Calculated properties

compound & space group & system & functional & remark & result & measured \\
\hline
monoclinic YSc$_{2}$Al$_{3}$N$_{6}$ & C2/m & -2% (001) biaxial strain & PBEsol & without LO-TO splitting & highest Γ-point phonon frequency 721 cm-1 & - \\
LiAgTaNbO6 & R3 & +1% uniaxial strain along [1-100] & PET-MAD-S 1.6 (machine-learned potential) & - & volume 11.6 A^3/atom & - \\
Si2GeO6 & C2 & -1.6% biaxial strain in the (010) plane & HSE06@PBE & - & theoretical band gap 6.54 eV & - \\
AsVSe4 & - & sheet, on the lattice of AsNbSe4 & PBEsol & - & mean distance to the closest neighbouring atom 2.471 Å; thickness between the outermost atoms 3.253 Å; avg. NN distance at the V site (6 neighbors) 2.487 Å & - \\
Ni3AgCu2Bi2 & Pmm2 & - & revPBE & - & heat of formation 0.27 eV atom⁻¹ & - \\
TiTaMoCo9 & P4mm & - & SevenNet-0 (machine-learned potential) & without LO-TO splitting & highest Γ-point phonon frequency 229 cm-1 & - \\
NiPdSi & F-43m & - & PBEsol & - & lowest ω$_{opt}$(Γ) (< 0 if imaginary) 226.4 cm-1 & - \\
beta-BiI & C2/m & +1.2% biaxial strain in the (100) plane & LDA & - & average electron effective mass 0.12 m_0 & BiI (C2/m): electron mass 0.15 m_e (2.6e+18 carriers per cm³, in the basal plane, Shubnikov-de Haas cyclotron mass) \\
gold(I) chloride & - & two-dimensional structure & WC & - & average electron effective mass 3.03 m_0 & - \\
Cs2SnCl6 & Fm-3m & - & HSE06@PBE & - & theoretical smallest direct gap 3.888 eV & band gap 3.9 eV (vacancy-ordered double perovskite) \\
tetragonal Ca$_{4}$BiSbO & I4mm & - & MACE-MPA-0 (machine-learned potential) & - & volume 26.9 A^3/atom & - \\
orthorhombic ordered Mg$_{0.5}$Zn$_{0.5}$O & Pmc2$_{1}$ & ε_[100] = -1.6%, uniaxial & PBEsol & without LO-TO splitting & highest Γ-point phonon frequency 552 cm-1 & - \\